* h-BN, +3% uniaxial strain along [1-100]: HSE06 theoretical band gap 4.67 eV [expt.: unstrained BN (hexagonal, P63/mmc): band gap = 6.4 eV (approximate)]
* La4HfZr2O12 [R-3]: PBE0@PBE theoretical band gap 6.74 eV
* BaCaF2Cl2 [P4mm], -1.6% uniaxial strain along [001]: PBE+D3 theoretical band gap 5.43 eV
* Y2NBr3 [Ibam]: PBE0@PBE theoretical band gap 4.89 eV
* TaW6N7 [R-3]: r²SCAN theoretical band gap 0.00 eV
* InTiF4 [P-43m]: LDA theoretical band gap 0.00 eV
* BaVSb2 [I4/mmm]: LDA theoretical band gap 0.00 eV
* TaSn2Se6 [P-3m1], +3% biaxial strain in the (0001) plane, other dimensions held: optB88-vdW theoretical band gap 0.00 eV
* Ba2ZrTiO6 [Fm-3m], -1.5% uniaxial strain along [110]: AM05 theoretical band gap 2.24 eV [expt.: unstrained Ba2ZrTiO6 (alloy, Pm-3m): band gap = 3.3 eV (diffuse reflectance)]
* ZnHgI4 [P-4m2], -2.4% uniaxial strain along [100]: PBE+D3(BJ) theoretical band gap 1.52 eV
* PdSi [Pmmn], at 1.5 GPa: WC theoretical band gap 0.00 eV [expt.: PdSi (B31, Pnma) at ambient pressure: band gap = 0 eV (a metal, no gap)]
* CaPb2Bi2 [P-3m1]: PBE theoretical band gap 0.00 eV
* ZrSi3O8 [Cmmm]: r²SCAN theoretical band gap 3.54 eV
* AlN, nanosheet, -1.6% biaxial strain in its plane: HSE06 theoretical band gap 4.14 eV
* In3GaN4 [Cc]: PBEsol (remark: doubtful: it relaxed to a cell whose proportions differ from the given one's by over 8%) theoretical band gap 0.07 eV
* WMo3O12 [Pm], +3% biaxial strain in the (001) plane: HSE06@PBE theoretical band gap 3.42 eV